Task: estimate the PET-OMAD-S (machine-learned potential) result for CdHgSeTe in R3m, No. 160 (+1% uniaxial strain along [0001]).
Answer: volume per atom 31.6 A^3/atom

Q: What does PET-MAD-S 1.6 (machine-learned potential) give for Si$_5$C$_4$Ge in Imm2, No. 44?
A: The volume per atom is 11.9 A^3/atom.

Task: estimate the rSCAN result for intermetallic PtSn$_4$ in Ccce, No. 68 (+1.5% biaxial strain in the (001) plane).
Answer: volume per atom 24.5 A^3/atom
In the lab, unstrained PtSn4 (Ccce) shows a volume of 23.39 Å³/atom (diffraction).

Task: estimate the GGA-PBEsol result for intermetallic GaAl$_2$ in I4/mmm, No. 139.
Answer: volume per atom 16.5 A^3/atom

Task: estimate the LDA result for GeSi$_2$O$_6$ in C222, No. 21 (-1.5% uniaxial strain along [001]).
Answer: volume per atom 14.4 A^3/atom

Q: What does GGA-PBEsol give for the strontium tin zirconium oxide SrSnZr$_2$O$_6$ in P4/mmm, No. 123?
A: The volume per atom is 14.0 A^3/atom.

Task: estimate the SevenNet-0 (machine-learned potential) result for the cobalt nickel silicide CoNi$_2$Si$_6$ in P-3m1, No. 164 (+1.2% uniaxial strain along [0001]).
Answer: volume per atom 13.2 A^3/atom

Task: estimate the EAM (force field) result for intermetallic Fe$_9$PtNi$_2$ in P4/mmm, No. 123 (at 15 GPa) (remark: doubtful: it relaxed to a cell whose proportions differ from the given one's by over 8%).
Answer: volume per atom 10.8 A^3/atom

Task: estimate the GGA-PBE result for the yttrium scandium tantalum oxide YScTa$_2$O$_8$ in C2, No. 5.
Answer: volume per atom 11.9 A^3/atom

Q: What does GGA-PBEsol give for the gallium aluminum oxide GaAlO$_3$ in P2$_1$, No. 4?
A: The volume per atom is 13.9 A^3/atom.

Task: estimate the r²SCAN result for Zr3HfO8 in Pmm2 (+2% uniaxial strain along [001]).
Answer: volume per atom 11.4 A^3/atom

Q: What does PET-OMat-S (machine-learned potential) give for the tin tungsten oxide SnWO$_5$ in Pm, No. 6 (at 5 GPa)?
A: The volume per atom is 13.5 A^3/atom.

Q: What does GGA-PBEsol give for the indium gallium oxide InGaO$_3$ in R-3, No. 148 (+1.6% biaxial strain in the (0001) plane)?
A: The volume per atom is 11.4 A^3/atom.
As measured, unstrained InGaO3 (P63/mmc) has a volume of 11.42 Å³/atom (diffraction).

Task: estimate the revPBE result for mercuric oxide in P3$_1$21, No. 152.
Answer: volume per atom 16.6 A^3/atom
Experiment gives HgO (Imm2) a volume of 16.13 Å³/atom (diffraction).

Q: What does PET-OMat-S+D3(BJ) (machine-learned potential) give for MoSSe in P6$_3$mc, No. 186 (+1.6% uniaxial strain along [1-100])?
A: The volume per atom is 18.7 A^3/atom.

Q: What does GGA-PBEsol give for Fe5Co4Pt in P4/mmm?
A: The volume per atom is 11.5 A^3/atom.